{"formula": "tetragonal IrCuZnSn", "sg": "I-4m2, No. 119", "xc": "DFT-PBEsol", "remark": "without LO-TO splitting", "maximum zone-center phonon frequency (no LO-TO splitting) [cm^-1]": 197}
{"formula": "rhombohedral TlBiF4", "sg": "R-3m, No. 166", "xc": "DFT-PBEsol", "remark": "without LO-TO splitting", "maximum zone-center phonon frequency (no LO-TO splitting) [cm^-1]": 406}
{"formula": "orthorhombic Y4AsBiSb2", "sg": "Cmmm, No. 65", "case": "-3.6% biaxial strain parallel to (001)", "xc": "MACE-MPA-0 (machine-learned potential)", "remark": "without LO-TO splitting", "maximum zone-center phonon frequency (no LO-TO splitting) [cm^-1]": 215}
{"formula": "MnP-type WP", "sg": "Pnma", "case": "+2% biaxial strain in the (010) plane, other dimensions held", "xc": "DFT-PBEsol", "remark": "without LO-TO splitting", "maximum zone-center phonon frequency (no LO-TO splitting) [cm^-1]": 395}
{"formula": "orthorhombic NiCuGa", "sg": "Amm2, No. 38", "xc": "DFT-r2SCAN", "remark": "without LO-TO splitting", "maximum zone-center phonon frequency (no LO-TO splitting) [cm^-1]": 323}
{"formula": "trigonal Mg2HgZnSe4", "sg": "P3m1, No. 156", "xc": "DFT-r2SCAN", "remark": "without LO-TO splitting", "maximum zone-center phonon frequency (no LO-TO splitting) [cm^-1]": 317}
{"formula": "rhombohedral Sr2SSe", "sg": "R-3m, No. 166", "xc": "DFT-PBEsol", "remark": "without LO-TO splitting", "maximum zone-center phonon frequency (no LO-TO splitting) [cm^-1]": 208}
{"formula": "antiperovskite La3AlC", "xc": "HSEsol", "remark": "without LO-TO splitting", "maximum zone-center phonon frequency (no LO-TO splitting) [cm^-1]": 143}
{"formula": "cubic AgRhCuSi", "sg": "F-43m, No. 216", "xc": "DFT-HSE06", "remark": "without LO-TO splitting", "maximum zone-center phonon frequency (no LO-TO splitting) [cm^-1]": 232}
{"formula": "Nb4AsP3", "sg": "Pmm2", "xc": "DFT-PBEsol", "remark": "without LO-TO splitting", "maximum zone-center phonon frequency (no LO-TO splitting) [cm^-1]": 386}
{"formula": "BeCdGe2P4", "sg": "I-4", "xc": "PET-OMAD-S (machine-learned potential)", "remark": "without LO-TO splitting", "maximum zone-center phonon frequency (no LO-TO splitting) [cm^-1]": 540}
{"formula": "orthorhombic magnesium orthotitanate", "sg": "Imma, No. 74", "xc": "DFT-PBEsol", "remark": "without LO-TO splitting", "maximum zone-center phonon frequency (no LO-TO splitting) [cm^-1]": 799, "observed": "Mg2TiO4 (alloy, Fd-3m): highest zone-centre phonon 728 cm⁻¹ (Raman spectroscopy)"}
{"formula": "tetragonal PtZnC4N4", "sg": "P4_2/mcm, No. 132", "xc": "DFT-PBEsol", "remark": "without LO-TO splitting", "maximum zone-center phonon frequency (no LO-TO splitting) [cm^-1]": 2248}
{"formula": "InCrO2", "sg": "R-3m", "xc": "DFT-r2SCAN", "remark": "without LO-TO splitting", "maximum zone-center phonon frequency (no LO-TO splitting) [cm^-1]": 612}
{"formula": "CuAuAgIn2", "sg": "P3m1", "xc": "DFT-r2SCAN", "remark": "without LO-TO splitting", "maximum zone-center phonon frequency (no LO-TO splitting) [cm^-1]": 183}
{"formula": "Ga3Al2N3As2", "sg": "R3m", "xc": "DFT-r2SCAN", "remark": "without LO-TO splitting", "maximum zone-center phonon frequency (no LO-TO splitting) [cm^-1]": 715}
{"formula": "trigonal Mg3Cd3Se2Te4", "sg": "P3m1, No. 156", "case": "ε_biax = +1% in the (0001) plane, all other strains zero", "xc": "DFT-r2SCAN", "remark": "without LO-TO splitting", "maximum zone-center phonon frequency (no LO-TO splitting) [cm^-1]": 296}
{"formula": "rhombohedral CdZn3STe3", "sg": "R3m, No. 160", "xc": "PET-MAD-S 1.6 (machine-learned potential)", "remark": "without LO-TO splitting", "maximum zone-center phonon frequency (no LO-TO splitting) [cm^-1]": 257}
{"formula": "monoclinic BaGeAs2O8", "sg": "C2/m, No. 12", "case": "-1% biaxial strain parallel to (001)", "xc": "DFT-r2SCAN", "remark": "without LO-TO splitting", "maximum zone-center phonon frequency (no LO-TO splitting) [cm^-1]": 941}
{"formula": "BaMgCu2", "sg": "R-3m", "xc": "SOGGA", "remark": "without LO-TO splitting", "maximum zone-center phonon frequency (no LO-TO splitting) [cm^-1]": 292}
{"formula": "cubic Ni2AuAg", "sg": "Fm-3m, No. 225", "xc": "DFT-PBEsol", "remark": "without LO-TO splitting", "maximum zone-center phonon frequency (no LO-TO splitting) [cm^-1]": 218}
{"formula": "NaS2F2", "sg": "C2/m", "xc": "DFT (LDA)", "remark": "without LO-TO splitting", "maximum zone-center phonon frequency (no LO-TO splitting) [cm^-1]": 749}
{"formula": "tetragonal Sc4InN5", "sg": "I4/m, No. 87", "xc": "PET-OMat-S (machine-learned potential)", "remark": "without LO-TO splitting", "maximum zone-center phonon frequency (no LO-TO splitting) [cm^-1]": 537}
{"formula": "tellurobismuthite (bismuth(III) telluride)", "xc": "r2SCAN+D3(BJ)", "remark": "without LO-TO splitting", "maximum zone-center phonon frequency (no LO-TO splitting) [cm^-1]": 146, "observed": "highest zone-centre phonon 132.1 cm⁻¹ (Raman)"}